Calculated properties

SrCuMnGe2 [C2] by DFT-PBEsol (remark: not the ground state) → formation energy -0.3 eV atom⁻¹
zirconium triselenide [Cmcm], at 4.5 GPa by r2SCAN+D3(BJ) → mean atomic volume 22 Å3/atom; vs observed: ZrSe3 (P21/m) at ambient pressure: volume = 23.89 Å³/atom (diffraction)
La4BiS7 [P-4m2] by DFT-PBEsol → mean atomic volume 23 Å3/atom
niobium gallium carbide [R3m] by DFT (r2SCAN) → calculated energy band gap 0.0 eV